DFT results

Task: estimate the DFT-HSE06 result for Cu substituting for Zn in HgZnS2 (Pmc21) (1 in 8).
Answer: calculated largest energy gap near the Fermi level 1.396 eV and calculated HOMO-LUMO energy gap ΔEHL 0.000 eV

Task: estimate the DFT-PBEsol result for a (010)-oriented surface of Pb5S4Te (Immm, no. 71) (12.1 Å slab).
Answer: E_vac − E_VBM 4.38 eV

Task: estimate the r2SCAN+rVV10 result for a (010)-oriented surface of La2CoAg (P2_1/m, no. 11) (4.5 Å slab) (remark: doubtful).
Answer: density of states N(E) averaged over approximately EF ± 0.2 eV 0.612 states/eV per atom

Q: What does DFT-r2SCAN give for a neutral Ag-on-Mg antisite in MgPd2Ag (P4/mmm) (32-atom cell, from the pure elements)?
A: The E_form is 1.55 eV.

Q: What does DFT-r2SCAN give for ScZr2Ni2 (P4/mbm, no. 127)?
A: The formation energy from the elements is -0.35 eV per atom.

Q: What does DFT-r2SCAN give for a (100)-oriented surface of ZrTiAg (P4/nmm, no. 129) (10.4 Å slab)?
A: The calculated energy gap is 0.00 eV.

Q: What does DFT-r2SCAN give for bismuth dioxide (C2/c, no. 15)?
A: The a is 12.42 Å, the length of lattice vector b is 5.164 Å, the lattice constant c is 5.605 Å, the mass per unit volume is 9.336 g/cc, the average nearest-neighbour interatomic distance is 2.109 Å and the β angle of the conventional unit cell is 107.5 deg.
Experiment gives BiO2 (C2/c) a = 12.367, b = 5.118, c = 5.567 Å (powder diffraction, on the paper's own axes).

Task: estimate the TM result for Fe5Pd (P2/m, no. 10).
Answer: calculated energy gap 0.00 eV

Task: estimate the PET-OMAD-S (machine-learned potential) result for a (010)-oriented surface of In2AlBSb4 (Cm, no. 8) (8.6 Å slab).
Answer: specific surface energy 0.36 J m⁻²

Q: What does HISS give for a P substitutional on N (next to 1 Nb, 3 Ta and 2 V) in Ta2NbVN4 (Pmm2, no. 25) (1 out of 16)?
A: The density of states N(E) averaged over approximately EF ± 0.4 eV is 0.039 states/eV per atom.

Q: What does DFT-PBEsol give for Li2HgSiSe4 (I-42m, no. 121)?
A: The average electron effective mass is 0.16 m₀.

Q: What does DFT-HSE06 give for the (110) surface of WCr5 (C2/m) (11.0 Å film)?
A: The density of states N(E) averaged over approximately EF ± 0.2 eV is 0.526 states/eV per atom.

Task: estimate the DFT-r2SCAN result for a neutral S monovacancy (site 3 of 7) in Mg2Zn5S7 (R3m, no. 160) (42-atom supercell).
Answer: average outward movement of the atoms coordinating the defect site -0.182 Å and largest displacement of a host atom 0.719 Å

Q: What does DFT-r2SCAN give for Pb substituting for Ge (site 4 of 12) in Ge3Si (R3m) (1 in 36)?
A: The substitution energy is 0.97 eV.

Task: estimate the r2SCAN+rVV10 result for the (0001) surface of Sc4Co2Cu (R-3m) (14.1 Å film).
Answer: WF 2.89 eV

Task: estimate the PET-OMat-S (machine-learned potential) result for a neutral Fe antisite on the Cr site in Cr2FeGaN (P4/mmm, no. 123) (relative to the pure elements, supercell of 30 atoms).
Answer: E_form 0.14 eV

Task: estimate the DFT-r2SCAN result for a neutral S monovacancy in Mg2STe (R3m, no. 160) (64-atom supercell).
Answer: calculated largest energy gap near the Fermi level 1.901 eV and calculated HOMO-LUMO energy gap ΔEHL 1.901 eV

Task: estimate the vdW-DF-cx result for CsTaSBr4 (C2, no. 5).
Answer: average electron effective mass 1.31 m₀

Task: estimate the vdW-DF result for a Mn substitutional on Ni in MoNiAl10 (R-3, no. 148) (1 out of 4) (remark: doubtful: it includes the strain energy of another functional's geometry).
Answer: substitution energy -0.43 eV

Q: What does DFT-PBEsol give for Zn4InPbSi2As8 (Amm2, no. 38)?
A: The density of states N(E) averaged over approximately EF ± 0.4 eV is 0.304 states/eV per atom and the enthalpy of mixing ΔH_mix from the I-42m end members Zn2InSiAs4 and Zn2PbSiAs4 is -1.169 meV per atom.

Q: What does GAM give for a Na substitutional on Zr in YZr2Zn9 (C2/m, no. 12) (1 out of 6)?
A: The density of states N(E) averaged over approximately EF ± 0.4 eV is 0.572 states/eV per atom.

Task: estimate the DFT-r2SCAN result for a Ga substitutional on Cd in cubic rubidium cadmium fluoride (Pm-3m, no. 221) (1 out of 7).
Answer: a 4.400 Å, mean distance between the dopant and its 6 nearest neighbours 1.932 Å and lattice volume change on a per-atom basis -1.883 %

Task: estimate the HSE06+D3(BJ) result for Zr substituting for Ti (next to 3 Se and 3 Te) in Ti2Pd3Te8Se2 (P3m1) (1 in 6).
Answer: density of states N(E) averaged over approximately EF ± 0.4 eV 0.410 states/eV per atom

Task: estimate the DFT-r2SCAN result for a (110)-oriented surface of PdNiCu4 (P4/mmm, no. 123) (9.4 Å slab) (remark: doubtful).
Answer: density of states N(E) averaged over approximately EF ± 0.2 eV 0.449 states/eV per atom